HSE06@PBE gives monoclinic Al1 Na3 P2 (C2/c, #15) ((001) biaxial strain, ε = -3%) a theoretical energy band gap of 2.27 eV.

Experimentally, PtSi (Pnma) has a = 5.61, b = 3.6, c = 5.95 Å (powder, X-ray diffraction, on the paper's own axes) and a density of 12.4 g/cm³ (300 K). DFT (PBEsol) predicts that orthorhombic PtSi has a unit-cell edge length a of 5.585 Å, a unit-cell edge length b of 3.608 Å, a c-axis length of 5.913 Å, a ρ of 12.44 g/cm³, an average nearest-neighbor distance of 2.422 Å and a shortest Pt–X distance (X any atom) of 2.422 Å.

rev-vdW-DF2 gives trigonal C1 Ge1 Pb1 Sn1 (P3m1, #156) a ΔE_f of 0.83 eV atom⁻¹.

Stillinger-Weber (force field) predicts that rhombohedral Cd1 Hg1 S5 Zn3 (R3m, #160) ((11-20) biaxial strain, ε = -1.5%) has a V/N of 21.4 Å^3/atom.

PET-OMat-S (machine-learned potential) gives orthorhombic Hf1 Mo1 N3 Nb1 (Imm2, #44) (remark: without LO-TO splitting) a top zone-centre optical mode of 620 1/cm.

LAK predicts that Zr2NbN3 (P-6) has a V/N of 12.9 Å^3/atom.

DFT (PBE) gives orthorhombic Li4 O4 Ti1 (Cmcm, #63) a theoretical energy band gap of 4.64 eV.

In experiments on AlP (F-43m), the band gap is 2.45 eV (300 K, indirect). PBE0 predicts that zincblende AlP has a theoretical energy band gap of 3.09 eV.

DFT (PBE) predicts that cubic C6 Fe8 Ni15 (Fm-3m, #225) has a largest single-site spin moment (m_max) of 1.860 μ_B.

DFT (PBEsol) gives tetragonal C1 Pb3 (P-4m2, #115) ((001) biaxial strain, ε = +3%) a near-Fermi-level density of states (DOS, window half-width ≈ 0.2 eV) of 0.550 states/eV per atom, a ⟨v_F⟩ of 6.417 10⁵ m/s and a direction-averaged in-plane stress σ_ip (positive for tension) of 1.718 GPa.

In experiments on C (diamond, Fd-3m), the hole mass is 1.1 m_e (single crystal, 1e+16 carriers per cm³, 300 K, type IIb, p-type, optical). SCC-DFTB (tight binding) gives cubic C (Fd-3m, #227) (at 4 GPa) a hole effective mass m_h* harmonically averaged over directions of 0.437 m0.

GFN1-xTB (tight binding) gives triclinic Al3 As1 Ga3 P5 (P1, #1) (at 0.5 GPa) a V/N of 21.8 Å^3/atom.